First-principles data

* MoNi7 (Fm-3m): PBEsol atomic volume 11 Å^3/atom
* PuOs2 (P63/mmc): LDA atomic volume 17 Å^3/atom; vs measured: PuOs2 (Fd-3m): volume 17.79 Å³/atom (diffraction)
* Mg2TaN3 (#12): SevenNet-0 (machine-learned potential) atomic volume 11 Å^3/atom
* MgZnSn2As4 (#42): r2SCAN atomic volume 26 Å^3/atom
* MgCd2Sn2Se5 (#166): SevenNet-l3i5 (machine-learned potential) atomic volume 25 Å^3/atom
* Pb3SnSe2Te2 (#123), +1.5% uniaxial strain parallel to [110]: PBEsol atomic volume 31 Å^3/atom
* W2Mo3 (#12): rev-vdW-DF2 atomic volume 16 Å^3/atom
* LaAlTa2O8 (#82): PBEsol atomic volume 11 Å^3/atom
* MgPb4S3Se2 (#160): MACE-MPA-0 (machine-learned potential) atomic volume 34 Å^3/atom
* MoWB4 (R-3m), R-3m order with 0% unlike pairs: PBEsol atomic volume 9 Å^3/atom
* Cs2YScSe4 (#164): r2SCAN atomic volume 31 Å^3/atom
* BeCdHgSe3 (#156), (0001) biaxial strain, ε = +1%: r2SCAN atomic volume 25 Å^3/atom
* GaAl2Sb3 (#186): PET-OMat-S (machine-learned potential) atomic volume 30 Å^3/atom
* RuPt2NiAl4 (#65): PBEsol atomic volume 13 Å^3/atom
* fcc argon (#225), 6 GPa: r²SCAN+D3(BJ) (remark: doubtful) atomic volume 24 Å^3/atom
* Cd4MgHgSe4Te2 (#25): r2SCAN atomic volume 31 Å^3/atom